Compound, Symmetry, Case, Functional, Remark, Result, experiment
TlSe-type InTlSe2, -, -, r²SCAN, -, total magnetic moment per atom 0.0 μ_B/atom, -
LiLaCl4, I41/a, temperature: 300, "Boltzmann equation in PET-MAD, on a structure that the potential relaxed and DFT didn't", -, "κC/(κP + κC) at 300 K (phonon BTE, ML potential) 15.00 %; 4-phonon scattering normalised by total scattering for heat-transporting modes at 300 K (phonon Boltzmann equation, MLFF) 10.0 %; Λ at κ_cum/κL = 0.5 (MLP-based phonon BTE, 300 K) 20.7 nm; a-axis lattice thermal conductivity at 300 K (BTE, machine-learned potential) 1.28 W/(m K); κL along b at 300 K (BTE, MLIP) 1.28 W/(m K); κph ∥ c (300 K, BTE, ML potential) 1.50 W/(m K)", -
Fe3Zn intermetallic, Cmmm, (112) surface, r²SCAN, -, E_vac − EF 4.7 eV, -
NaLuTe2 (sodium lutetium telluride), R-3m, -, phonons at Γ and the response to a field (r2SCAN+rVV10), -, DC dielectric constant specified in the AMSET settings 13.3; effective polar phonon energy 22 meV, -
BaCdSe2 (barium cadmium selenide), Pnma, -, r2SCAN+rVV10, -, bulk modulus B 41 GPa, -
Ba2Hg3Tl3 intermetallic, R3m, -, "r2SCAN, with independent particles", -, "k (film, λ = 193 nm) 1.05; index of refraction of the film at 193 nm 0.81; thickness giving an optical density (OD) of 3 at a wavelength of 193 nm 107 nm", -
double perovskite CrMn2SbO6, -, -, r²SCAN, -, E_f -1.9 eV atom⁻¹, -
Ni2RhS4, Imma, -, r2SCAN+rVV10, the magnetic order is undecided, total magnetic moment per atom 0.0 μ_B/atom, -
Cu3PSe2S2, Pmn21, -, HSE06, -, calculated E_gap 1.6 eV, -
GdNi intermetallic, Cmcm, -, r²SCAN, -, modulus of elasticity in shear 21 GPa; Young's modulus (Y) 58 GPa, -
Cs3ErTe3 (cesium erbium telluride), C2/m, -, "a model fitted to full electron-phonon transport (PBEsol, on bands fitted to HSE06's)", -, "maximum p-type power factor (direction-averaged, from a model fitted to full matrix elements) 0.8 μW/(cm K²)", -
CuPt-ordered Ga0.5Al0.5As, R3m, -, "a thermal average over PBEsol's bands (fitted to HSE06's, with spin-orbit coupling)", -, conduction-band conductivity mass m*σ based on HSE06 band energies 0.106 m0; valence-band conductivity effective mass based on HSE06 bands 0.490 m0, -
tetragonal MoNiSr2O6, -, -, HSE06, -, "highest Γ-point phonon frequency without LO–TO splitting (HSE06) 844 cm⁻¹; IR intensity of the strongest mode (HSE06) 3261 km/mol per formula unit; total IR intensity per unit volume (HSE06) 95.99 km/mol per Å³; strongest IR line intensity normalized to the sum of all IR intensities, calculated with HSE06 28 %; frequency ω of the mode with the highest IR intensity at the HSE06 level 605 cm⁻¹", -
Ni2Pd3 intermetallic, C2/c, -, r²SCAN, -, E_f 0.0 eV atom⁻¹, -
CsCuO2 (cesium copper oxide), Cmcm, -, r2SCAN+U, -, relative weight of four-phonon processes in the scattering of heat-conducting phonons at 300 K (r2SCAN+U Boltzmann transport) 17.7 %, -
ordered Mg0.25Zn0.75O, Pmn21, temperature: 300, r2SCAN+rVV10, -, c-axis lattice thermal conductivity at 300 K from the Boltzmann transport equation with r2SCAN 30.29 W/(m K), -
Ti2Ni intermetallic, Fd-3m, (100) surface, r²SCAN, -, E_vac − EF 3.7 eV, -
GaTe (gallium telluride), R-3m, -, HSE06+D3, -, calculated direct band gap 1.22 eV; ρ 5.69 g/cm3; energy above the lowest-energy combination of other phases 9 meV per atom, "GaTe (P63/mmc): smallest direct gap 1.45 eV (film, optical transmission); GaTe (monoclinic, C2/m): density 5.44 g/cm³"
Mg2ZnS3 (magnesium zinc sulfide), Cc, -, r²SCAN, -, "lattice thermal conductivity along the most conductive direction at 300 K (BTE, r2SCAN) 13.96 W/(m K)", -
monoclinic Cu2GeS3, Cc, -, HSE06, -, calculated direct band gap 1.20 eV; calculated Eg^SOC 1.19 eV, "band gap 1.65 eV (powder, 295 K, quantum-efficiency edge), band gap 1.59 eV (exciton photoluminescence)"
Zn2GeTe4, I-42m, -, r²SCAN, -, ρ 5.46 g/cm3; energy above the lowest-energy combination of other phases 13 meV per atom; crystal binding energy relative to isolated atoms 2.61 eV atom⁻¹, -
Cu4TiTe4, I-42m, -, r²SCAN, -, ρ 6.31 g/cm3; energy above the lowest-energy combination of other phases 0 meV per atom; crystal binding energy relative to isolated atoms 3.61 eV atom⁻¹, -
ordered CdSn0.5Si0.5P2, I-4, "temperature: 300, mass of: Cd, mass: 200.6", "Boltzmann equation in r2SCAN, with Cd's mass set to 200.6", -, "r2SCAN Boltzmann-transport lattice thermal conductivity κ_lat at 300 K, averaged over x, y and z, with the mass of one element artificially changed 9.16 W/(m K); largest eigenvalue of κ_lat (r2SCAN, phonon BTE, T = 300 K, one element's mass altered) 9.54 W/(m K); minimum over directions of the lattice thermal conductivity κl at 300 K from r2SCAN Boltzmann transport with mass substitution on one element 8.39 W/(m K); ratio of maximum to minimum directional lattice thermal conductivity at 300 K from the Boltzmann transport equation with r2SCAN and an altered atomic mass for one element 1.14; κ_lat (avg., isotopically pure, 300 K, r2SCAN-BTE, mass of one element modified) 9.47 W/(m K); mean fractional linewidth ⟨Γ/ω⟩ at T = 300 K from the phonon BTE (r2SCAN, one element assigned a different mass) 0.77 %", -
BeGa2O4 (beryllium gallium oxide), Pnma, -, r2SCAN+U, -, "κL along a at 300 K (BTE, r2SCAN+U) 7.26 W/(m K); b-axis lattice thermal conductivity κl at T = 300 K from Boltzmann transport theory at the r²SCAN+U level 10.96 W/(m K); c-axis lattice thermal conductivity at 300 K from the Boltzmann transport equation with r2SCAN+U 14.07 W/(m K); largest principal value of the r2SCAN+U BTE lattice thermal conductivity tensor at 300 K 14.07 W/(m K); MFP above which phonons contribute half of κL at 300 K from the Boltzmann transport equation with r²SCAN+U 54.5 nm; average lattice thermal conductivity of the isotopically pure crystal at 300 K (BTE, r2SCAN+U) 10.88 W/(m K)", -